Simulation summary

GeSiO4 [Pmn21], +2.4% biaxial strain in the (001) plane, other dimensions held by MACE-MPA-0 (machine-learned potential) → energy relative to the unstrained cell 18.83 meV/atom, mean in-plane stress, positive in tension 13.46 GPa
orthorhombic barium titanate, +1% equibiaxial strain in (001) by SevenNet-l3i5 (machine-learned potential) → volume 13.8 Å³ per atom; vs measured: unstrained BaTiO3 (Amm2): volume 12.85 Å³/atom (diffraction)
CdZnTe2 [P3m1] by PBEsol → calculated band gap 0.70 eV
ZrSSe, sheet by HSE06 → calculated band gap 1.33 eV
Sn4S5Se2Te [Cm], +2.25% biaxial strain in the (001) plane by PET-MAD-S 1.6 (machine-learned potential) → volume 26.6 Å³ per atom
orthorhombic CsNbWO6 [Imma], +1.5% equibiaxial strain in (100) by PBE → volume 16.4 Å³ per atom
zinc-blende boron phosphide by GFN1-xTB (tight binding) → volume 12.0 Å³ per atom; vs measured: volume 11.68 Å³/atom (diffraction)
orthorhombic FeCoPtNi [Pmmm], -2% [010] uniaxial strain by PBEsol → lattice constant a 3.617 Å, lattice constant b 3.534 Å, lattice constant c 3.710 Å, density 12.90 g/cm³, mean distance to the nearest neighbour 2.528 Å, shortest distance from Co to its first shell of neighbours 2.528 Å
monoclinic AgCrS2 (silver chromium disulfide) [C2/m], -2.4% equibiaxial strain in (001) by PBEsol → volume 17.6 Å³ per atom; vs measured: unstrained AgCrS2 (R3m): volume 18.11 Å³/atom (diffraction)
rhombohedral ordered In0.5Ga0.5As [R3m], -1.5% equibiaxial strain in (0001) by PET-OMAD-S+D3(BJ) (machine-learned potential) → energy relative to the unstrained cell 4.483 meV/atom, mean in-plane stress, positive in tension -1.968 GPa
monoclinic ordered MoS0.5SeTe0.5 [Cm] by PET-OMAD-S+D3(BJ) (machine-learned potential) → shear modulus (Hill average) 43.54 GPa, Young's modulus (Hill average) 108.9 GPa, Poisson's ratio (Hill average) 0.251
monoclinic LiScN2I2 [P21/c] by PBEsol → calculated band gap 0.00 eV